* RbBaBO3 in C2/m: SevenNet-0 (machine-learned potential) (remark: without LO-TO splitting) highest phonon wavenumber at q = 0 (without LO–TO splitting) 1189 1/cm
* 3R-niobium disulfide: HSE06+D3(BJ) frequency of the lowest Γ-point optical mode (negative values denote imaginary frequencies) 237.6 1/cm
* ordered Mg₀.₅Zn₀.₅O in Cmmm, (001) in-plane biaxial strain of +1%: revPBE0 calculated smallest valence-to-conduction band gap at the same k-point 4.568 eV; vs expt.: Mg0.5Zn0.5O (alloy, P63mc): band gap = 4.5 eV (film)
* ordered ZnGa₀.₅Al₀.₅ in C2/m: PBEsol ΔEf 0.03 eV/atom
* SrAgP in P6₃/mmc: TM calculated band-gap energy 0.34 eV
* YP₅ (yttrium pentaphosphide) in P2₁/m, uniaxial strain ∥ [010]: +1.6%, transverse dimensions constant: r2SCAN (remark: without LO-TO splitting) highest phonon wavenumber at q = 0 (without LO–TO splitting) 499 1/cm
* Pt10SnGe in P-1: PBEsol mean atomic volume 15.4 Å³/atom
* ordered In₀.₅Al₀.₅Sb in P3m1: PBEsol c33 97.75 GPa, c44 19.37 GPa, Poisson's ratio νH in the Hill approximation 0.284, empirically predicted hardness HV 3.647 GPa, vL (polycrystal) 3.992 km s⁻¹, speed of sound (shear waves, polycrystal) 2.193 km s⁻¹